crystal & space group & case & functional & remark & volume per atom [Å3/atom] & expt. \\
\hline
CsCdTlCl6 & P312 & - & r2SCAN meta-GGA & - & 34.9 & - \\
Ta5Bi & Cmmm & - & HSE06 hybrid DFT & - & 18.8 & - \\
NbAu3 & R-3m & - & HSEsol & doubtful: it relaxed to a cell whose proportions differ from the given one's by over 8% & 17.4 & - \\
Au2MnZrSe4 & Fmm2 & - & HISS & - & 26.6 & - \\
Ca2HgO3 & R-3m & - & HSE06 hybrid DFT & - & 16.0 & - \\
Cu3PO4 & P-43m & - & GGA-PBEsol & - & 11.0 & - \\
ordered AlP0.8As0.2 & R3m & - & GFN1-xTB (tight binding) & - & 21.5 & - \\
LuNi4Au & F-43m & - & mBEEF & - & 13.3 & - \\
L12 TaRh3 & - & +2.4% uniaxial strain along [001] & DFT-LDA & - & 14.1 & unstrained TaRh3 (Pm-3m): volume = 14.38 Å³/atom (diffraction) \\
CuGaSe2 & P3m1 & - & r2SCAN meta-GGA & - & 22.1 & CuGaSe2 (I-42d): volume = 21.76 Å³/atom (293 K, diffraction) \\
TaZr3C4 & Pm-3m & - & r2SCAN-L & - & 12.5 & - \\
alpha-B & - & -1.2% biaxial strain in the (0001) plane & OFR2 & - & 7.1 & unstrained B (R-3m): volume = 7.32 Å³/atom (diffraction) \\
ZnSc3Ru2 & P4/mmm & - & PET-OMat-S (machine-learned potential) & - & 17.5 & - \\
Ni3AuIn4 & Im-3m & - & HSE12 & - & 16.3 & - \\
GaAl2N2P & Cm & - & r2SCAN meta-GGA & - & 13.4 & - \\
ZrPb & Cmcm & - & DFT-LDA & - & 23.7 & - \\
La2SeF2Cl2 & R-3m & -1.2% uniaxial strain along [1-100] & rVV10 & - & 22.8 & - \\
LiSO3F & C2/m & +1.5% biaxial strain in the (001) plane & r2SCAN+D3(BJ) & - & 12.6 & unstrained LiSO3F (C2/m): volume = 13.50 Å³/atom (diffraction) \\
W2RuNi & P4/mmm & - & GGA-PBEsol & - & 13.7 & - \\
ReMo2S4SeTe & Cm & - & rVV10 & - & 20.2 & - \\
alpha-AlF3 & R-3c & - & OFR2 & - & 10.6 & volume = 10.90 Å³/atom (diffraction) \\
HfTiZnIn & P4mm & +1.2% biaxial strain in the (001) plane & MS-B86bl & - & 18.4 & - \\
MgZrNi2 & Amm2 & - & GGA-PBEsol & - & 15.6 & - \\
Cu3BiSe4 & I-42m & - & GGA-PBEsol & - & 22.8 & - \\
ordered In0.5Ga0.5Se & P3m1 & - & r2SCAN+D3(BJ) & - & 26.9 & - \\
GaAl7P8 & P3m1 & - & r2SCAN meta-GGA & - & 20.5 & - \\
Ba3MgN2O & P4/mmm & - & GGA-PBEsol & - & 22.3 & - \\
D022 NbAl3 & I4/mmm & -1.6% biaxial strain in the (110) plane & r2SCAN meta-GGA & - & 15.3 & - \\
Y2O2Te & I4/mmm & - & r2SCAN meta-GGA & - & 19.2 & - \\
AuSb & Cmcm & - & DFT-LDA & - & 23.7 & - \\
MnC2N2S2 & P-1 & - & r2SCAN+rVV10 & - & 17.4 & MnC2N2S2 (C2/m): volume = 18.02 Å³/atom (2 K, diffraction) \\
In2Te5 & I4/m & - & r2SCAN meta-GGA & - & 36.1 & In2Te5 (C2/c): volume = 35.19 Å³/atom (diffraction) \\